Computed values

Q: What does DFT-r2SCAN give for CuPdBaSi (R3m)?
A: The ρph(300 K) in the ab plane is 15.14 uOhm cm, the phonon-induced electrical resistivity in the c direction at room temperature is 358.8 uOhm cm, the λep is 0.458 and the electronic mean free path ℓ at room temperature is 6.860 nm.

Task: estimate the DFT-r2SCAN result for NbTaSi3C5 (P3m1) (at p = 3 GPa).
Answer: ρph(300 K) in the ab plane 123.5 uOhm cm, phonon-induced electrical resistivity in the c direction at room temperature 625.0 uOhm cm, λep 1.478 and electronic mean free path ℓ at room temperature 1.825 nm

Task: estimate the DFT-r2SCAN result for Hf2As3S (P4mm).
Answer: ρph(300 K) in the ab plane 13.06 uOhm cm, phonon-induced electrical resistivity in the c direction at room temperature 324.5 uOhm cm, λep 0.373 and electronic mean free path ℓ at room temperature 10.84 nm

Q: What does DFT-r2SCAN give for ordered Ba0.5Sr0.5 (P-6m2) (remark: doubtful)?
A: The ρph(300 K) in the ab plane is 100.1 uOhm cm, the phonon-induced electrical resistivity in the c direction at room temperature is 72.90 uOhm cm, the λep is 0.334 and the electronic mean free path ℓ at room temperature is 5.167 nm.

Q: What does DFT-r2SCAN give for Ni2IrRuSi8 (P4/mmm)?
A: The ρph(300 K) in the ab plane is 19.57 uOhm cm, the phonon-induced electrical resistivity in the c direction at room temperature is 28.54 uOhm cm, the λep is 0.545 and the electronic mean free path ℓ at room temperature is 7.188 nm.

Task: estimate the DFT-r2SCAN result for Al2Au3Ta (P4/mmm).
Answer: ρph(300 K) in the ab plane 17.28 uOhm cm, phonon-induced electrical resistivity in the c direction at room temperature 23.15 uOhm cm and electronic mean free path ℓ at room temperature 7.551 nm

Q: What does DFT-r2SCAN give for NiTaSi (F-43m) (under biaxial strain of +2% in the (001) plane, other dimensions fixed) (remark: doubtful)?
A: The ρph(300 K) in the ab plane is 76.09 uOhm cm, the phonon-induced electrical resistivity in the c direction at room temperature is 72.41 uOhm cm, the λep is 1.147 and the electronic mean free path ℓ at room temperature is 1.437 nm.

Task: estimate the DFT-r2SCAN result for Cu2Pt3Sr (P6/mmm).
Answer: ρph(300 K) in the ab plane 22.39 uOhm cm, phonon-induced electrical resistivity in the c direction at room temperature 16.22 uOhm cm, λep 0.250 and electronic mean free path ℓ at room temperature 11.05 nm

Q: What does DFT-PBEsol give for Ba2Al7Sn (P-4m2) (on the lattice of Ba2Al7Ge)?
A: The ρph(300 K) in the ab plane is 13.07 uOhm cm, the phonon-induced electrical resistivity in the c direction at room temperature is 84.81 uOhm cm, the λep is 0.291 and the electronic mean free path ℓ at room temperature is 12.16 nm.

Task: estimate the DFT-r2SCAN result for InY2O (R-3m).
Answer: ρph(300 K) in the ab plane 28.10 uOhm cm, phonon-induced electrical resistivity in the c direction at room temperature 72.40 uOhm cm, λep 0.468 and electronic mean free path ℓ at room temperature 6.346 nm

Q: What does DFT-r2SCAN give for Al10MoNb (P312)?
A: The ρph(300 K) in the ab plane is 20.22 uOhm cm, the phonon-induced electrical resistivity in the c direction at room temperature is 34.98 uOhm cm, the λep is 0.275 and the electronic mean free path ℓ at room temperature is 13.14 nm.

Task: estimate the DFT-r2SCAN result for NiTi2 (I4/mmm).
Answer: ρph(300 K) in the ab plane 17.88 uOhm cm, phonon-induced electrical resistivity in the c direction at room temperature 24.39 uOhm cm, λep 0.362 and electronic mean free path ℓ at room temperature 5.745 nm

Task: estimate the DFT-PBEsol result for Al3NiRh2 (P4/mmm).
Answer: ρph(300 K) in the ab plane 9.499 uOhm cm, phonon-induced electrical resistivity in the c direction at room temperature 11.76 uOhm cm, λep 0.305 and electronic mean free path ℓ at room temperature 22.42 nm

Q: What does DFT-r2SCAN give for ScCdAg2 (P4mm)?
A: The ρph(300 K) in the ab plane is 21.81 uOhm cm, the phonon-induced electrical resistivity in the c direction at room temperature is 20.71 uOhm cm, the λep is 0.403 and the electronic mean free path ℓ at room temperature is 5.997 nm.

Task: estimate the DFT-r2SCAN result for SnZnCa (P4/nmm).
Answer: ρph(300 K) in the ab plane 35.05 uOhm cm, phonon-induced electrical resistivity in the c direction at room temperature 228.1 uOhm cm, λep 0.260 and electronic mean free path ℓ at room temperature 10.46 nm

Q: What does DFT-r2SCAN give for Al8CoSc2 (P4/mmm)?
A: The ρph(300 K) in the ab plane is 9.439 uOhm cm, the phonon-induced electrical resistivity in the c direction at room temperature is 29.08 uOhm cm, the λep is 0.207 and the electronic mean free path ℓ at room temperature is 14.45 nm.

Task: estimate the DFT-PBEsol result for α-zirconium (P63/mmc).
Answer: ρph(300 K) in the ab plane 54.40 uOhm cm, phonon-induced electrical resistivity in the c direction at room temperature 43.82 uOhm cm, λep 0.739 and electronic mean free path ℓ at room temperature 3.034 nm
When it is measured, the resistivity is 41 μΩ cm (α, hcp, 298 K), the resistivity is 40.5 μΩ cm (hcp, 273 K) and the electron–phonon coupling constant is 0.41 (hcp).

Q: What does DFT-r2SCAN give for β-Ni4Mo?
A: The ρph(300 K) in the ab plane is 38.75 uOhm cm, the phonon-induced electrical resistivity in the c direction at room temperature is 26.50 uOhm cm, the λep is 0.317 and the electronic mean free path ℓ at room temperature is 3.764 nm.
As measured, it has a resistivity of 48 μΩ cm (298 K).

Q: What does DFT-r2SCAN give for Au4HfY (P4/mmm)?
A: The ρph(300 K) in the ab plane is 14.04 uOhm cm, the phonon-induced electrical resistivity in the c direction at room temperature is 46.69 uOhm cm, the λep is 0.235 and the electronic mean free path ℓ at room temperature is 13.14 nm.

Task: estimate the DFT-r2SCAN result for AlCuNiTi (P-6m2) (with the lattice vectors of ZrNiCuAl).
Answer: ρph(300 K) in the ab plane 73.84 uOhm cm, phonon-induced electrical resistivity in the c direction at room temperature 326.7 uOhm cm, λep 1.192 and electronic mean free path ℓ at room temperature 2.746 nm

Q: What does DFT-r2SCAN give for Zn6TiMg2 (P6/mmm)?
A: The ρph(300 K) in the ab plane is 34.93 uOhm cm, the phonon-induced electrical resistivity in the c direction at room temperature is 24.21 uOhm cm, the λep is 0.703 and the electronic mean free path ℓ at room temperature is 4.154 nm.

Q: What does DFT-r2SCAN give for Pt3CaB (P4mm)?
A: The ρph(300 K) in the ab plane is 18.75 uOhm cm, the phonon-induced electrical resistivity in the c direction at room temperature is 19.04 uOhm cm, the λep is 0.402 and the electronic mean free path ℓ at room temperature is 9.273 nm.

Q: What does DFT-r2SCAN give for Zn3AuCd2 (R-3m)?
A: The ρph(300 K) in the ab plane is 16.54 uOhm cm, the phonon-induced electrical resistivity in the c direction at room temperature is 20.98 uOhm cm, the λep is 0.688 and the electronic mean free path ℓ at room temperature is 8.502 nm.

Task: estimate the DFT-PBEsol result for Zn2CaBaGe2 (P-3m1) (remark: doubtful).
Answer: ρph(300 K) in the ab plane 70.13 uOhm cm, phonon-induced electrical resistivity in the c direction at room temperature 303.3 uOhm cm, λep 0.338 and electronic mean free path ℓ at room temperature 9.931 nm